Computed values

Task: estimate the HSE06 result for AsBiBr2Ca8Te4 in C222, No. 21.
Answer: volume 31.3 Å³/atom

Q: What does r²SCAN give for Se4V5 in I4/m, No. 87?
A: The bulk modulus is 111 GPa.

Experimentally, GeO2 (rutile, P42/mnm) has a band gap of 4.68 eV.
Task: estimate the HSE06 result for alpha-cristobalite GeO2 in P41212.
Answer: calculated smallest direct gap 5.347 eV and hole mass (harmonic mean over directions) 2.651 m_e

Measurements on unstrained Cs2O (R-3m) find a smallest direct gap of 2.2 eV (powder, 4.2 K, optical absorption).
Q: What does PBE0@PBE give for anti-CdCl2-type Cs2O in R-3m (+3% biaxial strain in the (0001) plane)?
A: The calculated smallest direct gap is 3.584 eV.

Task: estimate the HSE06 result for GaMgPt in I4mm, No. 107 (remark: doubtful: it includes the strain energy of another functional's geometry).
Answer: formation energy -0.73 eV/atom

Task: estimate the r²SCAN result for Te8Ti5 in C2/m, No. 12.
Answer: density of states within about 0.4 eV of the Fermi level 0.762 states/eV per atom

Task: estimate the HSE06 result for CrCu2ZnN in P4/mmm (-1.5% biaxial strain in the (001) plane).
Answer: density of states within about 0.2 eV of the Fermi level 0.176 states/eV per atom, spin polarisation near the Fermi level -20.06 % and largest spin moment on one atom 2.761 μB

Task: estimate the r²SCAN result for As2NNi2Sr2 in C2/m, No. 12.
Answer: lattice constant a 11.59 Å, lattice constant b 3.969 Å, lattice constant c 7.051 Å, density 5.740 g/cm³, mean distance to the nearest neighbour 2.207 Å and β of the conventional cell 125.5 °